Computed values

* Au2ZnGa2 (space group P-3m1, #164): DFT-r2SCAN volume 17.8 Å³ per atom
* AlN (space group F-43m): MACE-MPA-0 (machine-learned potential) volume 10.7 Å³ per atom; vs lab value: AlN (P63mc): volume = 10.43 Å³/atom (diffraction)
* Ca2IrRhN2 (space group Pmmm, #47): PET-MAD-S 1.6 (machine-learned potential) volume 16.4 Å³ per atom
* ZrTaW8 (space group P-1): DFT-HSE06 volume 16.4 Å³ per atom